Simulation summary

Q: What does PET-OMat-S (machine-learned potential) give for a neutral Ag vacancy (16-fold site) in Pd7Ag6 [R-3m] (52-atom cell, Pd-rich)?
A: The defect formation energy is 1.41 eV.

Q: What does r2SCAN meta-GGA give for lacunar spinel Ti4GaS8?
A: The density of states within about 0.4 eV of the Fermi level is 0.639 states/eV per atom.

Task: estimate the r²SCAN+D3(BJ) result for a neutral Mg vacancy in Fr2MgH4 [I4/mmm] (63-atom cell) (remark: doubtful: the cell's symmetry or starting geometry may have kept it from a lower structure).
Answer: calculated widest gap near the Fermi level 3.079 eV and calculated gap between filled and empty levels 0.000 eV

Task: estimate the vdW-DF3-opt1 result for a neutral Se vacancy (site 1 of 2) in HgZn2SeTe2 [P1] (24-atom cell, from the pure elements) (remark: doubtful: it includes the strain energy of another functional's geometry).
Answer: defect formation energy 1.80 eV

Task: estimate the SevenNet-l3i5 (machine-learned potential) result for Cu4Tl3InTe8 [C2].
Answer: energy of formation -0.16 eV/atom

Task: estimate the r2SCAN meta-GGA result for an Y_Ca center in Ca2Cu3O5 [Cmmm] (substitution level 1/8).
Answer: lattice constant a 3.863 Å, lattice constant b 19.12 Å, lattice constant c 3.179 Å, mean distance from the doped site to its 8 nearest neighbours 2.416 Å and change in volume per atom 0.113 %

Task: estimate the HSE06 hybrid DFT result for Ca3SnPb2Hg3O6Cl6 [Cm].
Answer: energy of mixing from CaPbHgO2Cl2 and CaSnHgO2Cl2 in the Cm structure -4.153 meV/atom

Task: estimate the DFT (PBEsol) result for Ag2GeS2Te [Cmc21].
Answer: mean electron mass 0.07 m_e

Q: What does DFT-LDA give for plutonium monosilicide [Pnma]?
A: The density of states within about 0.4 eV of the Fermi level is 2.891 states/eV per atom, the spin polarisation near the Fermi level is 79.53 % and the largest spin moment on one atom is 4.899 μB.

Task: estimate the PBEsol+DMFT result for Mn3Ge [R-3m].
Answer: largest lasting moment of a d shell in the paramagnet 2.821 μB and largest instantaneous moment of a d shell 3.190 μB

Task: estimate the PET-OMat-S (machine-learned potential) result for CoPt3Ni3 (11-20) [R3m] (6.6 Å slab).
Answer: surface energy 2.30 J/m2

Task: estimate the DFT-LDA result for Bi substituting for Te (site 1 of 4) in PtSTe [Pm] (1 in 8) (remark: doubtful: it includes the strain energy of another functional's geometry).
Answer: substitution energy 0.07 eV

Task: estimate the r2SCAN meta-GGA result for ordered Cu2Si0.5Ge0.5 [Imma].
Answer: energy of formation 0.07 eV/atom

Q: What does PET-OMat-S (machine-learned potential) give for NiCuZnAl [F-43m]?
A: The volume is 12.5 Å³/atom.

Task: estimate the r2SCAN meta-GGA result for Zr6C3N2 [C2/m].
Answer: density of states within about 0.4 eV of the Fermi level 0.293 states/eV per atom

Q: What does r2SCAN meta-GGA give for Hf6InGaN [F-43m]?
A: The energy of formation is -0.58 eV/atom.

Task: estimate the SCAN+rVV10 result for Cu3Au-type VIr3.
Answer: density of states within about 0.4 eV of the Fermi level 0.572 states/eV per atom

Q: What does DFT (PBEsol) give for Au6In2Sn (010) [C2/m] (8.0 Å slab)?
A: The surface energy is 0.45 J/m2.

Q: What does DD-r²SCANH give for Sr2InSbO6 [P21/c]?
A: The calculated widest gap near the Fermi level is 4.776 eV and the calculated gap between filled and empty levels is 4.776 eV.
In experiments on it, the optical gap is 4.0 eV (roughly, leaving aside a weak absorption at lower energies, at room temperature, by diffuse reflectance, on a powder).

Q: What does r2SCAN meta-GGA give for Si substituting for Mo in Mo [Im-3m] (1 in 32)?
A: The lattice constant a is 3.144 Å, the mean distance from the doped site to its 8 nearest neighbours is 2.737 Å and the change in volume per atom is -0.681 %.

Q: What does r2SCAN meta-GGA give for a neutral Al-on-P antisite (site 2 of 4) in Al2PAs [R3m] (48-atom cell) (remark: doubtful: the moment doesn't fit the electron count, so bands are partly filled on this k-mesh)?
A: The calculated widest gap near the Fermi level is 0.504 eV and the calculated gap between filled and empty levels is 0.000 eV.

Task: estimate the r2SCAN meta-GGA result for a Hf_Nb center in NbAu2 [I4/mmm] (substitution level 1/9).
Answer: lattice constant a 2.952 Å, lattice constant c 12.13 Å, mean distance from the doped site to its 12 nearest neighbours 2.922 Å and change in volume per atom 0.795 %

Q: What does BEEF-vdW give for NbRh [P4/mmm]?
A: The density of states within about 0.4 eV of the Fermi level is 0.870 states/eV per atom.

Task: estimate the DFT (PBEsol) result for CsAuTeSe2 (001) [C2/c] (7.3 Å slab).
Answer: calculated band gap 1.23 eV